| crystal | experiment | functional | cell volume per atom [Å³ per atom] |
|---|---|---|---|
| α′-FeCo | volume 11.66 Å³/atom (diffraction) | DFT (PBE) | 12 |